{"formula": "cubic TiC", "experimental value": "volume 10.13 Å³/atom (diffraction)", "xc": "DFT (PBEsol)", "cell volume per atom [Å3/atom]": 9.9}
{"formula": "ZnSnAs2", "sg": "P-4m2", "experimental value": "ZnSnAs2 (I-42d): volume 25.04 Å³/atom (diffraction)", "xc": "PBE+D3(BJ)", "cell volume per atom [Å3/atom]": 25.5}